DFT results

WC predicts that HfTaIr2 in Pm has a D(E) averaged from about 0.2 eV below to about 0.2 eV above E_F of 0.602 states/eV per atom and an average electron speed at the Fermi level of 3.914 10⁵ m/s.

WC predicts that TaVGa2 in Amm2 (+1.6% biaxial strain in the (001) plane) has a D(E) averaged from about 0.2 eV below to about 0.2 eV above E_F of 0.369 states/eV per atom and an average electron speed at the Fermi level of 3.268 10⁵ m/s.

MS-B86bl predicts that CaFe2As2 (Ca122) in P-3m1 (remark: not the ground state) has a D(E) averaged from about 0.2 eV below to about 0.2 eV above E_F of 0.519 states/eV per atom, a spin polarisation in the vicinity of the Fermi level of -29.76 % and a maximum local spin moment of 2.604 μ_B. In experiments on CaFe2As2 (orthorhombic low-temperature phase, Fmmm), the ordered moment is 0.8 μB (single crystal, for Fe, neutron diffraction).

LDA predicts that TiAl3 (titanium trialuminide) in Pmmm has a D(E) averaged from about 0.2 eV below to about 0.2 eV above E_F of 0.534 states/eV per atom.

r2SCAN+D3(BJ)-ATM+SOC gives LaAg4Zn2 in I4/mmm a D(E) averaged from about 0.2 eV below to about 0.2 eV above E_F of 0.459 states/eV per atom.

r2SCAN+SOC predicts that WCu3 in P6_3/mmc has a D(E) averaged from about 0.2 eV below to about 0.2 eV above E_F of 0.639 states/eV per atom.

LDA gives TiS in P-6m2 (+0.75% shear strain between [1-100] and [0001]) a D(E) averaged from about 0.2 eV below to about 0.2 eV above E_F of 0.196 states/eV per atom, an average electron speed at the Fermi level of 2.245 10⁵ m/s, a strain-induced change in total energy of 0.418 meV per atom and a shear stress of 1.278 GPa.

HSE06 gives Mn2CdGe in I4mm (remark: doubtful: the cells may be in different spin or electronic states, so their differences needn't come from the stated change) a D(E) averaged from about 0.2 eV below to about 0.2 eV above E_F of 0.221 states/eV per atom and an average electron speed at the Fermi level of 3.096 10⁵ m/s.

HSE06 gives TiGeSi in F222 a D(E) averaged from about 0.2 eV below to about 0.2 eV above E_F of 0.280 states/eV per atom.

r2SCAN+SOC gives LuTiGa in P4/nmm a D(E) averaged from about 0.2 eV below to about 0.2 eV above E_F of 0.908 states/eV per atom.

r²SCAN predicts that Ti4In2CO in P-3m1 has a D(E) averaged from about 0.2 eV below to about 0.2 eV above E_F of 0.506 states/eV per atom.

optPBE-vdW predicts that Si5C in P3m1 (+1.6% (0001) biaxial strain) has a D(E) averaged from about 0.2 eV below to about 0.2 eV above E_F of 0.051 states/eV per atom, a strain-induced change in total energy of 5.658 meV per atom and a mean in-plane stress σ_∥ (positive = tensile) of 3.240 GPa.

GGA-PBEsol predicts that Ca2FeCo3Si2P2 in C2 (+1.2% (001) biaxial strain) has a D(E) averaged from about 0.2 eV below to about 0.2 eV above E_F of 0.498 states/eV per atom, a strain-induced change in total energy of 3.457 meV per atom and a mean in-plane stress σ_∥ (positive = tensile) of 3.125 GPa.

TM gives Y2RuPtZn in Imm2 a D(E) averaged from about 0.2 eV below to about 0.2 eV above E_F of 0.527 states/eV per atom.

r²SCAN predicts that MnP-type platinum silicide ((100) in-plane biaxial strain of +3%, no out-of-plane cell relaxation) has a D(E) averaged from about 0.2 eV below to about 0.2 eV above E_F of 0.249 states/eV per atom, a strain-induced change in total energy of 34.11 meV per atom and a mean in-plane stress σ_∥ (positive = tensile) of 11.04 GPa.

PBEsol+SOC gives Ti4NbCu3 in P4/mmm a D(E) averaged from about 0.2 eV below to about 0.2 eV above E_F of 1.129 states/eV per atom, a maximum local spin moment of 0.641 μ_B and a magnitude of the largest atomic orbital magnetic moment of 0.005 μ_B.

HSE06 gives Ag3P (silver phosphide) in Pmmn a D(E) averaged from about 0.2 eV below to about 0.2 eV above E_F of 0.108 states/eV per atom.

HSE06 gives Ti5MoSb2 in P-4m2 a D(E) averaged from about 0.2 eV below to about 0.2 eV above E_F of 0.997 states/eV per atom.

HSE06 gives Sc2GeSb in R-3m a D(E) averaged from about 0.2 eV below to about 0.2 eV above E_F of 0.447 states/eV per atom and an average electron speed at the Fermi level of 6.029 10⁵ m/s.

r²SCAN predicts that Tl4As3Bi in Amm2 has a D(E) averaged from about 0.2 eV below to about 0.2 eV above E_F of 0.141 states/eV per atom.

r2SCAN+SOC gives Ir2CuAl6 in P-3m1 a D(E) averaged from about 0.2 eV below to about 0.2 eV above E_F of 0.400 states/eV per atom.

PBEsol+SOC gives LiNi7 in Fm-3m (on the lattice of PtNi7) a D(E) averaged from about 0.2 eV below to about 0.2 eV above E_F of 1.236 states/eV per atom, a maximum local spin moment of 0.573 μ_B and a magnitude of the largest atomic orbital magnetic moment of 0.050 μ_B.

WC predicts that ordered Ca0.5Sr1.5Zn in P4mm (in the BaSr3Zn2 lattice) has a D(E) averaged from about 0.2 eV below to about 0.2 eV above E_F of 0.886 states/eV per atom.

revTPSS gives Ni2CuIn in P4/mmm a D(E) averaged from about 0.2 eV below to about 0.2 eV above E_F of 0.362 states/eV per atom and an average electron speed at the Fermi level of 4.337 10⁵ m/s.